- Hg$_{4}$CdSeTe$_{4}$ in I$\bar{4}$, No. 82: Stillinger-Weber (force field) (remark: without LO-TO splitting) maximum zone-center phonon frequency (no LO-TO splitting) 200 cm⁻¹
- Ca$_{2}$TiSnO$_{6}$ in P4/mmm, No. 123: rigid-ion Morse (force field) (remark: without LO-TO splitting) maximum zone-center phonon frequency (no LO-TO splitting) 836 cm⁻¹
- PtCoNi$_{2}$B$_{2}$ in Fmm2, No. 42: MACE-MPA-0 (machine-learned potential) (remark: without LO-TO splitting) maximum zone-center phonon frequency (no LO-TO splitting) 477 cm⁻¹
- Al$_{2}$AsSb in P4/mmm, No. 123, at p = 1 GPa: PBEsol (remark: without LO-TO splitting) maximum zone-center phonon frequency (no LO-TO splitting) 284 cm⁻¹
- InSc$_{4}$N$_{5}$ in I4/m, No. 87: r²SCAN (remark: without LO-TO splitting) maximum zone-center phonon frequency (no LO-TO splitting) 561 cm⁻¹
- half-Heusler HfNiSi, biaxial ε$_{∥}$ = -1.5%, (001) plane: PBEsol (remark: without LO-TO splitting) maximum zone-center phonon frequency (no LO-TO splitting) 330 cm⁻¹
- rock-salt NaBr in Fm-3m, +3% uniaxial strain along [001]: PBEsol+D3(BJ) (remark: without LO-TO splitting) maximum zone-center phonon frequency (no LO-TO splitting) 164 cm⁻¹; vs measured: NaBr (Fm-3m): highest zone-centre phonon 135 cm⁻¹ (film, far-infrared transmission)
- Cd$_{3}$BiAs in Cmme, No. 67: PET-MAD-S 1.6 (machine-learned potential) (remark: doubtful: it relaxed to a cell whose proportions differ from the given one's by over 8%; without LO-TO splitting) maximum zone-center phonon frequency (no LO-TO splitting) 183 cm⁻¹
- GeSi$_{3}$ in P$\bar{4}$m2, No. 115, biaxial ε$_{∥}$ = +2.4%, (100) plane: GFN1-xTB (tight binding) (remark: without LO-TO splitting) maximum zone-center phonon frequency (no LO-TO splitting) 418 cm⁻¹; vs measured: Si0.75Ge0.25 (diamond-type random alloy, Fd-3m): highest zone-centre phonon 502 cm⁻¹ (film, 300 K, Raman scattering)
- rhombohedral BiFeO$_{3}$, at p = 7.5 GPa: SevenNet-l3i5 (machine-learned potential) (remark: without LO-TO splitting) maximum zone-center phonon frequency (no LO-TO splitting) 552 cm⁻¹; vs measured: BiFeO3 (R3c) at ambient pressure: highest zone-centre phonon 598.84 cm⁻¹ (E mode, highest Raman-active mode)
- CoNiRh$_{4}$S$_{8}$ in F$\bar{4}$3m, No. 216: MACE-MPA-0 (machine-learned potential) (remark: without LO-TO splitting) maximum zone-center phonon frequency (no LO-TO splitting) 315 cm⁻¹
- InAl$_{3}$O$_{6}$ in R3, No. 146: SevenNet-l3i5+D3(BJ) (machine-learned potential) (remark: without LO-TO splitting) maximum zone-center phonon frequency (no LO-TO splitting) 712 cm⁻¹
- Eu$_{3}$CoO$_{4}$ in Pm$\bar{3}$m, No. 221: MACE-MPA-0 (machine-learned potential) (remark: without LO-TO splitting) maximum zone-center phonon frequency (no LO-TO splitting) 309 cm⁻¹
- WMoS$_{2}$Se$_{2}$, 2D sheet, biaxial strain ε$_{∥}$ = +2.25%: GFN1-xTB (tight binding) (remark: without LO-TO splitting) maximum zone-center phonon frequency (no LO-TO splitting) 385 cm⁻¹
- L12 Fe$_{3}$Au: MACE-MPA-0 (machine-learned potential) (remark: without LO-TO splitting) maximum zone-center phonon frequency (no LO-TO splitting) 218 cm⁻¹
- Mg4SnSiO8 in F-43m, +3% biaxial strain in the (001) plane: PBE (remark: without LO-TO splitting) maximum zone-center phonon frequency (no LO-TO splitting) 726 cm⁻¹